First-principles data

According to Hartree-Fock+SOC, Se substituting for Hg in montroydite (HgO) (Pnma) (1 in 16) (remark: doubtful) has a calculated widest gap near the Fermi level of 7.639 eV. When undoped HgO (Pnma) is measured, the band gap is 2.2 eV (at an unstated temperature).

According to HSE06, a (001) film of Au2Cu (about 11 Å thick) has a calculated band gap of 0.00 eV.